Computed values

At the evGW0@PBEsol level, ordered Mg₀.₂₅Zn₀.₇₅S (space group No. 215) (-3% biaxial strain in the (001) plane) shows a calculated bandgap energy of 3.8 eV. As measured, Mg0.25Zn0.75S (alloy, P63mc) has a band gap of 3.95 eV (film, 300 K, optical transmission).